Computed values

Formula  Space group  System  measured  Method  Remark  Result
orthorhombic LiReO$_{2}$F$_{4}$  C222$_{1}$  -  -  r2SCAN  -  magnetic moment per atom 0.00 μB/atom
B2 CsBr  -  -  -  PBEsol  -  V/N 38.2 Å^3/atom
KNi2(PO4)2  R-3  -  -  r2SCAN  -  V/N 12.6 Å^3/atom
tetragonal BaAuI$_{3}$  P4/nmm  -  -  HSE06  -  calculated band gap 3.36 eV
monoclinic PbReO$_{4}$F  P2$_{1}$  -  -  r2SCAN with spin-orbit coupling  -  r²SCAN spin-splitting energy ΔE at the VBM 6 meV; CBM spin splitting (r2SCAN) 122 meV; r2SCAN Rashba coefficient α$_{R}$ at the CBM 0.59 eV Å; proportion of conduction band edge spin polarization along one axis, r2SCAN meta-GGA 100 %; overall single-axis fraction of the CBM spin texture (r2SCAN) 100 %
CsPbBr3  C2/c  -  -  HSEsol  -  calculated band gap 3.88 eV
monoclinic LiAuI$_{4}$  P2$_{1}$/c  -  -  HSE06  -  calculated band gap 1.05 eV
triclinic TlAl$_{2}$TeBr$_{5}$  P$\bar{1}$  -  -  HSEsol  -  calculated band gap 4.41 eV
Ni5ZnGa2  Pmm2  -  -  r2SCAN  -  theoretical density 9.08 g/cm^3; signed distance to the hull of all other phases (positive above) 29 meV atom⁻¹; cohesive energy (E$_{coh}$) 4.09 eV per atom; density of states at the Fermi level 0.53 per eV per atom
tetragonal Hf$_{5}$NiSb$_{2}$  I4/mcm  -  -  r2SCAN  -  theoretical density 12.24 g/cm^3; signed distance to the hull of all other phases (positive above) 54 meV atom⁻¹; cohesive energy (E$_{coh}$) 5.70 eV per atom; density of states at the Fermi level 0.79 per eV per atom
AgYSe2  R-3m  -  -  HSE06  -  calculated band gap 2.49 eV
rhombohedral AlIrS$_{3}$  R3c  -  -  r2SCAN+rVV10  -  heat of formation -0.85 eV per atom
orthorhombic CeMnSi$_{2}$  Cmcm  -  saturation moment per atom = 0.5 μB (powder, 4.2 K, magnetisation extrapolated to infinite field)  r2SCAN  -  magnetic moment per atom 0.00 μB/atom
Na2Be5P4  P-4m2  -  -  PBE  -  theoretical density 2.22 g/cm^3; signed distance to the hull of all other phases (positive above) 21 meV atom⁻¹; cohesive energy (E$_{coh}$) 3.52 eV per atom
Fe2(OH)F5  C2  -  -  r2SCAN+U  -  heat of formation -2.30 eV per atom
LaAlN2  P21/c  -  -  r2SCAN  -  V/N 14.7 Å^3/atom
orthorhombic RuRh$_{3}$B$_{4}$  Pmm2  -  -  r2SCAN  -  magnetic moment per atom 0.00 μB/atom
Y2Ru2O7  Fd-3m  -  ordered moment = 1.36 μB (cubic pyrochlore, for Ru, neutron powder diffraction)  r2SCAN  the magnetic order is undecided  highest magnetic moment on any atom 1.18 Bohr magnetons; magnetic polarization J 0.00 T
triclinic TlBiF$_{4}$  P$\bar{1}$  -  -  r2SCAN  -  theoretical density 8.31 g/cm^3; signed distance to the hull of all other phases (positive above) 10 meV atom⁻¹; cohesive energy (E$_{coh}$) 3.70 eV per atom
Hf5Ir3B  P63/mcm  -  -  r2SCAN+rVV10  -  magnetic moment per atom 0.00 μB/atom
monoclinic CuMnGaO$_{4}$  C2/c  -  -  r2SCAN  -  maximum spin polarization of the current over all directions 0.0 %; maximal altermagnetic spin-splitting energy 0.00 eV; avg. altermagnetic splitting ΔE$_{avg}$ 0.000 eV
tetragonal RbLiSe  P4/nmm  -  -  HSE06  -  calculated band gap 3.38 eV
tetragonal NaRu$_{2}$As$_{2}$  I4/mmm  -  -  r2SCAN  -  G-modulus 39 GPa; modulus of elasticity in tension 100 GPa
triclinic Li$_{2}$C$_{2}$O$_{4}$  P$\bar{1}$  -  -  r2SCAN  -  magnetic moment per atom 0.00 μB/atom
hexagonal Au$_{2}$CuSn  P6$_{3}$/mmc  -  -  r2SCAN  -  V/N 18.5 Å^3/atom
hexagonal PdBe$_{3}$  P6$_{3}$/mmc  -  -  r2SCAN  -  theoretical density 5.70 g/cm^3; cohesive energy (E$_{coh}$) 4.18 eV per atom; density of states at the Fermi level 0.258 per eV per atom
orthorhombic FeVSb$_{2}$O$_{8}$  Pmm2  -  -  r2SCAN+U  -  theoretical density 5.98 g/cm^3; signed distance to the hull of all other phases (positive above) 0 meV atom⁻¹
tetragonal RbHSe  P4/nmm  start: HSE06  -  G₀W₀@HSE06  -  smallest direct quasiparticle gap from G0W0 on top of HSE06 5.24 eV; difference between the lowest direct and fundamental band gaps (E$_{dir}$ − E$_{g}$) from G₀W₀ on top of HSE06 0.33 eV
PtGaAl  F-43m  -  -  r2SCAN  -  heat of formation -0.81 eV per atom
triclinic AgAs$_{2}$P$_{2}$Br  P$\bar{1}$  -  -  r2SCAN  -  theoretical density 4.45 g/cm^3; signed distance to the hull of all other phases (positive above) 19 meV atom⁻¹; cohesive energy (E$_{coh}$) 2.92 eV per atom
Ba3Zr2O7  I4/mmm  -  -  r2SCAN  -  magnetic moment per atom 0.00 μB/atom
cubic Cs$_{2}$LiNdF$_{6}$  Fm$\bar{3}$m  -  -  PBE  -  heat of formation -3.25 eV per atom